Computed values

[r2SCAN+rVV10] AlVO4 in #12: density = 3.73 g/cm3, energy above the lowest-energy combination of other phases = -28 meV atom⁻¹, cohesive energy (E_coh) = 6.24 eV atom⁻¹
[DFT (r2SCAN)] ZrSnPo in P4/nmm: total magnetic moment per atom = 0.0 μ_B/atom
[hybrid DFT (HSE06)] BiHg2Cl5 in #26: calculated band gap Eg = 3.3 eV
[DFT (PBE)] LiNbB4 in #71: V/N = 9 Å3/atom
[r2SCAN+rVV10] Ba2ZnBr2Cl4 in I4/mmm: density = 4.39 g/cm3, cohesive energy (E_coh) = 3.85 eV atom⁻¹
[DFT (PBEsol)] NbGaAl2 in #139: resistivity ρ at 300 K = 16 μΩ-cm
[phonons alone in r2SCAN, at 300 K] Sc3Ir3GeP2 in #189: electron λ_mfp (300 K, r2SCAN) = 4.8 nm
[a Pourbaix diagram (r2SCAN, with tabulated energies of ions and oxides)] BaCaPt in #62, pH: 7: energy above the Pourbaix hull at pH = 7 and E = 1.23 V = 4.75 eV atom⁻¹, fraction of non-O, non-H atoms dissolved or released as gas at pH 7 and 1.23 V = 67 %, PBR based on oxygen-containing solid products (pH 7, 1.23 V) = 0.3